Computed values

1. yttrium gallium carbide (Y$_2$GaC) (No. 166): r2SCAN+SOC atomic volume 21.3 Å3/atom
2. VMn$_2$Cd intermetallic (No. 65): r2SCAN (remark: doubtful) atomic volume 16.0 Å3/atom
3. yttrium scandium indium nitride (YSc$_2$InN$_4$) (No. 123): PBEsol atomic volume 12.4 Å3/atom
4. Ti$_2$Ru$_3$Al intermetallic (No. 123), +1.2% biaxial strain in the (001) plane: AM05 atomic volume 14.0 Å3/atom
5. Zn$_3$S$_2$Te (No. 44): PET-OMAD-S (machine-learned potential) atomic volume 21.8 Å3/atom
6. Ta$_3$W$_2$Mo intermetallic (No. 10): EAM (force field) atomic volume 16.8 Å3/atom
7. NaAgTe (P4/nmm): r2SCAN atomic volume 25.5 Å3/atom
8. Cd$_6$TeS$_5$ (No. 1): PET-OMat-S (machine-learned potential) atomic volume 24.6 Å3/atom
9. Cd$_2$Pb$_3$S$_2$Se$_3$ (No. 160): vdW-DF3-opt1 atomic volume 25.0 Å3/atom
10. In5PAs3Sb (Imm2): r2SCAN atomic volume 29.2 Å3/atom
11. niobium cobalt silicide (NbCoSi) (No. 129): MACE-MPA-0 (machine-learned potential) atomic volume 13.6 Å3/atom
12. strontium manganese tin antimonide (SrMnSnSb) (No. 63): r2SCAN atomic volume 28.7 Å3/atom
13. kesterite CuLi$_2$PS$_4$: HSEsol atomic volume 18.2 Å3/atom
14. Cd2SrBr6 (P-62m): PBEsol atomic volume 26.6 Å3/atom
15. Zn$_3$Mg$_3$S$_2$Se$_4$ (No. 8): SevenNet-l3i5 (machine-learned potential) atomic volume 24.1 Å3/atom
16. tetragonal InAgSe$_2$, +0.5% biaxial strain in the (110) plane: HSE06 atomic volume 28.4 Å3/atom; vs lab value: unstrained InAgSe2 (I-42d): volume = 27.27 Å³/atom (diffraction)
17. YPt$_5$Al$_2$ intermetallic (No. 139): PBEsol atomic volume 15.5 Å3/atom
18. NiAs-type TiS: HISS atomic volume 14.3 Å3/atom; vs lab value: volume = 15.18 Å³/atom (diffraction)
19. rubidium magnesium indium chloride (RbMgInCl$_6$) (No. 149): r2SCAN atomic volume 30.3 Å3/atom
20. Mo$_2$Pt$_3$Ni intermetallic (No. 187): PBEsol atomic volume 14.4 Å3/atom
21. Sr2Ni2Ru2Si3Ge (C2), +1.5% biaxial strain in the (001) plane: r2SCAN atomic volume 18.2 Å3/atom
22. ordered Mg$_{0.5}$Zn$_{0.5}$O (No. 12), at 2.5 GPa: rigid-ion Morse (force field) atomic volume 9.2 Å3/atom
23. PtCu$_2$ intermetallic (No. 225): LDA atomic volume 15.1 Å3/atom
24. CaLa$_2$Zn intermetallic (No. 123), +1.6% biaxial strain in the (100) plane: PET-OMat-S (machine-learned potential) atomic volume 34.4 Å3/atom